First-principles data

ScCoI in F-43m, #216 by r²SCAN, from the Fermi surface → mean plasma frequency 3.72 eV
Ga2BeHf in P4/mmm, #123 by r²SCAN, from the Fermi surface → mean plasma frequency 6.37 eV
1T-NbSe2 in P-3m1, #164 by r²SCAN+rVV10, from the Fermi surface → mean plasma frequency 4.13 eV; vs measured: NbSe2 (P63/mmc): plasma energy 2.71 eV (in the basal plane, from the integrated optical conductivity, on a single crystal)
Ga3ZnCu3 in R3m, #160 by r²SCAN, from the Fermi surface → mean plasma frequency 7.79 eV
Pd7Mg5Li17Ge7Te4 in R3m, #160 by r²SCAN+rVV10, from the Fermi surface → mean plasma frequency 3.51 eV
Hf2Si3 in Pmmn, #59 by r²SCAN+rVV10, from the Fermi surface → mean plasma frequency 3.96 eV
C54-TiSi2 by r²SCAN, from the Fermi surface → mean plasma frequency 5.33 eV; vs measured: plasma energy 4.2 eV (optical)
Ge5Se6 in C2/m, #12 by r²SCAN, from the Fermi surface → mean plasma frequency 2.90 eV